- AuCu3-type ScGa3: MACE-MPA-0 (machine-learned potential) average volume per atom 17.6 Å³ per atom; vs observed: volume 17.17 Å³/atom (diffraction)
- Sr3CoZnO6 [R-3c], spins ferromagnetic: r2SCAN average volume per atom 12.9 Å³ per atom; vs observed: Sr3CoZnO6 (R-3c): volume 13.04 Å³/atom (295 K, diffraction)
- Fe3Ir [P63/mmc], +1.5% biaxial strain in the (0001) plane: PBEsol average volume per atom 11.2 Å³ per atom
- Y3Sc3RhPbSi [P-6], -3.6% biaxial strain in the (0001) plane: r2SCAN average volume per atom 23.3 Å³ per atom
- Ga3NAs2 [I-4m2], -0.8% biaxial strain in the (001) plane: PET-OMat-S+D3(BJ) (machine-learned potential) average volume per atom 18.4 Å³ per atom
- Ag2CdSiSe2Te2 [C2]: PBEsol average volume per atom 27.5 Å³ per atom
- TiCu2Al [P63/mmc], -1.5% biaxial strain in the (0001) plane: EAM (force field) average volume per atom 15.2 Å³ per atom; vs observed: unstrained TiCu2Al (Fm-3m): volume 13.66 Å³/atom (diffraction)
- TlIBr6 [R-3m]: PBEsol average volume per atom 37.3 Å³ per atom